* MgLiP [R-3m]: PBEsol on HSE06 bands with spin–orbit coupling electron mobility at 300 K (mean over directions) 264.6 cm²/(V s), electron mobility at 300 K (in the basal plane) 271.1 cm²/(V s), electron mobility at 300 K (along c) 251.8 cm²/(V s), hole mobility at 300 K (along c) 91.60 cm²/(V s)
* InGaAl2N4 [R3m]: PBEsol on HSE06 bands with spin–orbit coupling electron mobility at 300 K (mean over directions) 882.5 cm²/(V s), electron mobility at 300 K (in the basal plane) 827.6 cm²/(V s), electron mobility at 300 K (along c) 992.2 cm²/(V s), electron mobility at 300 K (in the strained plane, on average) 827.6 cm²/(V s), electron mobility at 300 K (normal to the strained plane) 992.2 cm²/(V s), hole mobility at 300 K (mean over directions) 24.89 cm²/(V s)
* rocksalt CdS [Fm-3m]: PBEsol on HSE06 bands with spin–orbit coupling (remark: doubtful) electron mobility at 300 K (mean over directions) 195.4 cm²/(V s), electron mobility at 300 K (in the strained plane, on average) 195.4 cm²/(V s), electron mobility at 300 K (normal to the strained plane) 195.4 cm²/(V s), hole mobility at 300 K (mean over directions) 26.01 cm²/(V s), hole mobility at 300 K (in the strained plane, on average) 26.01 cm²/(V s), hole mobility at 300 K (normal to the strained plane) 26.01 cm²/(V s) [experiment: CdS (P63mc): electron mobility = 250 cm²/(V s) (295 K); CdS (wurtzite, P63mc): hole mobility = 50 cm²/(V s) (300 K)]
* AlSb, (111) plane strained biaxially by +1%: PBEsol on HSE06 bands with spin–orbit coupling electron mobility at 300 K (mean over directions) 586.4 cm²/(V s), electron mobility at 300 K (in the strained plane, on average) 793.1 cm²/(V s), electron mobility at 300 K (normal to the strained plane) 172.9 cm²/(V s), hole mobility at 300 K (mean over directions) 752.5 cm²/(V s), hole mobility at 300 K (in the strained plane, on average) 436.5 cm²/(V s), hole mobility at 300 K (normal to the strained plane) 1385 cm²/(V s) [experiment: unstrained AlSb (F-43m): electron mobility = 200 cm²/(V s) (298 K); unstrained AlSb (cubic, F-43m): hole mobility = 420 cm²/(V s) (300 K)]
* Mg3BN3 [P4/mmm]: PBEsol on HSE06 bands with spin–orbit coupling electron mobility at 300 K (mean over directions) 176.2 cm²/(V s), electron mobility at 300 K (in the basal plane) 212.1 cm²/(V s), electron mobility at 300 K (along c) 104.4 cm²/(V s), electron mobility at 300 K (in the strained plane, on average) 212.1 cm²/(V s), electron mobility at 300 K (normal to the strained plane) 104.4 cm²/(V s)
* 2H-GaP, (11-20) plane strained biaxially by -2.25%: PBEsol on HSE06 bands with spin–orbit coupling electron mobility at 300 K (mean over directions) 309.3 cm²/(V s), electron mobility at 300 K (in the strained plane, on average) 117.6 cm²/(V s), electron mobility at 300 K (normal to the strained plane) 692.6 cm²/(V s), hole mobility at 300 K (mean over directions) 463.4 cm²/(V s), hole mobility at 300 K (in the strained plane, on average) 574.6 cm²/(V s), hole mobility at 300 K (normal to the strained plane) 241.2 cm²/(V s) [experiment: unstrained GaP (F-43m): electron mobility = 200 cm²/(V s); unstrained GaP (phase not stated): hole mobility = 150 cm²/(V s) (298 K, intrinsic, nominal value)]
* Al<sub>3</sub>InN<sub>4</sub> [P3m1], (0001) plane strained biaxially by +1.6%: PBEsol on HSE06 bands with spin–orbit coupling electron mobility at 300 K (mean over directions) 536.1 cm²/(V s), electron mobility at 300 K (in the strained plane, on average) 581.5 cm²/(V s), electron mobility at 300 K (normal to the strained plane) 445.4 cm²/(V s), hole mobility at 300 K (mean over directions) 23.51 cm²/(V s), hole mobility at 300 K (in the strained plane, on average) 35.25 cm²/(V s), hole mobility at 300 K (normal to the strained plane) 0.027 cm²/(V s)
* InS [R3m]: PBEsol on HSE06 bands with spin–orbit coupling electron mobility at 300 K (mean over directions) 591.0 cm²/(V s), electron mobility at 300 K (in the basal plane) 532.7 cm²/(V s), electron mobility at 300 K (along c) 707.5 cm²/(V s), electron mobility at 300 K (in the strained plane, on average) 532.7 cm²/(V s), electron mobility at 300 K (normal to the strained plane) 707.5 cm²/(V s), hole mobility at 300 K (mean over directions) 77.48 cm²/(V s) [experiment: InS (Pnnm): electron mobility = 50 cm²/(V s) (single crystal, 295 K, Hall mobility, Hall effect); InS (orthorhombic, Pnnm): electron mobility = 50 cm²/(V s)]